{"compound": "triclinic W2S3Se", "space_group": "#1", "method": "GFN1-xTB (tight binding)", "remark": "doubtful: it relaxed to a cell whose proportions differ from the given one's by over 8%", "calculated widest gap near the Fermi level [eV]": 1.661, "calculated gap between filled and empty levels [eV]": 1.661}
{"compound": "triclinic sodium hexatitanate", "space_group": "#2", "method": "OFR2", "calculated widest gap near the Fermi level [eV]": 3.159, "calculated gap between filled and empty levels [eV]": 3.159, "measured": "Na2Ti6O13 (C2/m): band gap 3.5 eV (powder)"}
{"compound": "scheelite-type hafnium germanate", "method": "RS-DDH", "calculated widest gap near the Fermi level [eV]": 6.772, "calculated gap between filled and empty levels [eV]": 6.772}
{"compound": "triclinic Pb7STe6", "space_group": "#2", "method": "HSE06", "calculated widest gap near the Fermi level [eV]": 1.075, "calculated gap between filled and empty levels [eV]": 1.075}
{"compound": "trigonal MgCdHgS3", "space_group": "#156", "method": "revPBE0", "calculated widest gap near the Fermi level [eV]": 2.400, "calculated gap between filled and empty levels [eV]": 2.400}
{"compound": "MgCN2", "space_group": "P63/mmc", "method": "PBEsol", "calculated widest gap near the Fermi level [eV]": 3.552, "calculated gap between filled and empty levels [eV]": 3.552}
{"compound": "Mg3CdZn3O7", "space_group": "Cm", "system": "neutral Mg vacancy (site 1 of 3), 28-atom cell", "method": "PBEsol", "calculated widest gap near the Fermi level [eV]": 1.035, "calculated gap between filled and empty levels [eV]": 0.000}
{"compound": "orthorhombic Cd3ZnSe3Te", "space_group": "#25", "system": "neutral v_{Se} defect (site 1 of 3), simulation box of 32 atoms", "method": "CAM-B3LYP", "calculated widest gap near the Fermi level [eV]": 4.195, "calculated gap between filled and empty levels [eV]": 4.195}
{"compound": "c-boron arsenide", "method": "evGW0@PBEsol", "calculated widest gap near the Fermi level [eV]": 1.669, "calculated gap between filled and empty levels [eV]": 1.669, "measured": "band gap 1.82 eV (cubic (zinc blende), single crystal, 300 K, UV-visible absorption)"}
{"compound": "rhombohedral Ga5Al3As8", "space_group": "#160", "system": "neutral As_{Ga} defect (site 3 of 5), simulation box of 48 atoms", "method": "r2SCAN", "calculated widest gap near the Fermi level [eV]": 0.460, "calculated gap between filled and empty levels [eV]": 0.460}
{"compound": "RbTlS", "space_group": "R3m", "method": "r2SCAN", "calculated widest gap near the Fermi level [eV]": 1.840, "calculated gap between filled and empty levels [eV]": 1.840}
{"compound": "trigonal TlCdSbBr6", "space_group": "#149", "system": "neutral H_{i} defect, simulation box of 27 atoms", "method": "HSE06", "calculated widest gap near the Fermi level [eV]": 1.835, "calculated gap between filled and empty levels [eV]": 1.835, "net spin moment of the cell [μB]": 1, "largest spin moment on one atom [μB]": 0.467}
{"compound": "monoclinic CuIn5Se8", "space_group": "#5", "system": "neutral v_{In} defect (site 2 of 4), simulation box of 28 atoms", "method": "HSE06", "remark": "doubtful: the moment doesn't fit the electron count, so bands are partly filled on this k-mesh", "calculated widest gap near the Fermi level [eV]": 0.437, "calculated gap between filled and empty levels [eV]": 0.000, "net spin moment of the cell [μB]": 1.25, "largest spin moment on one atom [μB]": 0.339, "measured": "undoped CuIn5Se8 (phase not stated): band gap 1.15 eV"}
{"compound": "MgPbSSe", "space_group": "P2/m", "system": "neutral S vacancy, 32-atom cell", "method": "HSE06", "calculated widest gap near the Fermi level [eV]": 0.953, "calculated gap between filled and empty levels [eV]": 0.953}
{"compound": "wurtzite indium arsenide", "space_group": "#186", "system": "Al_{In} defect, substitution level 1/18", "method": "B3LYP", "calculated widest gap near the Fermi level [eV]": 0.858, "calculated gap between filled and empty levels [eV]": 0.858, "measured": "InAs (wurtzite, P63mc): band gap 0.44 eV (nanostructure, 300 K, polarized photocurrent spectroscopy)"}
{"compound": "zincblende beryllium sulfide", "system": "Si_{S} defect, substitution level 1/27", "method": "r2SCAN", "calculated widest gap near the Fermi level [eV]": 1.454, "calculated gap between filled and empty levels [eV]": 0.000, "measured": "undoped BeS (F-43m): band gap 5.5 eV"}
{"compound": "Sr3Sc2O6", "space_group": "I4/mmm", "system": "Ba substituting for Sr (8-fold site), 1 in 9", "method": "DD-r²SCANH", "calculated widest gap near the Fermi level [eV]": 4.683, "calculated gap between filled and empty levels [eV]": 4.683}
{"compound": "tetragonal Sr5Cu2O8", "space_group": "#139", "method": "HSE06", "calculated widest gap near the Fermi level [eV]": 2.029, "calculated gap between filled and empty levels [eV]": 2.029}
{"compound": "4H-SiC", "space_group": "P63mc", "method": "B1WC", "calculated widest gap near the Fermi level [eV]": 3.213, "calculated gap between filled and empty levels [eV]": 3.213, "measured": "band gap 3.26 eV (4H polytype)"}
{"compound": "trigonal Bi2Sb4Se3Te6", "space_group": "#156", "method": "HISS", "calculated widest gap near the Fermi level [eV]": 0.450, "calculated gap between filled and empty levels [eV]": 0.450}
{"compound": "α-cadmium diphosphide", "system": "In_{P} defect (site 1 of 2), substitution level 1/32", "method": "CAM-B3LYP", "calculated widest gap near the Fermi level [eV]": 3.512, "calculated gap between filled and empty levels [eV]": 3.512, "measured": "undoped CdP2 (phase not stated): band gap 1.93 eV (approximate)"}
{"compound": "LaLuCu2O2Se2", "space_group": "P4mm", "system": "P substituting for O, 1 in 8", "method": "HSE06", "calculated widest gap near the Fermi level [eV]": 1.083, "calculated gap between filled and empty levels [eV]": 0.000}
{"compound": "monoclinic Te3Se4", "space_group": "#12", "method": "HSE06+D3(BJ)", "calculated widest gap near the Fermi level [eV]": 0.288, "calculated gap between filled and empty levels [eV]": 0.288}
{"compound": "monoclinic MgCd2ZnSe4", "space_group": "#6", "system": "neutral Zn_{Mg} defect, simulation box of 32 atoms", "method": "HSE06", "calculated widest gap near the Fermi level [eV]": 1.971, "calculated gap between filled and empty levels [eV]": 1.971}